Task: estimate the rVV10 result for lead monoxide (Pnma, no. 62) (biaxial ε∥ = -3%, (100) plane).
Answer: calculated Eg^dir 1.578 eV
Experiment gives unstrained PbO (P4/nmm) a smallest direct gap of 2.84 eV (300 K, optical absorption).

Task: estimate the r2SCAN+rVV10 result for LiIn3 (I4/mmm, no. 139).
Answer: formation energy from the elements -0.20 eV atom⁻¹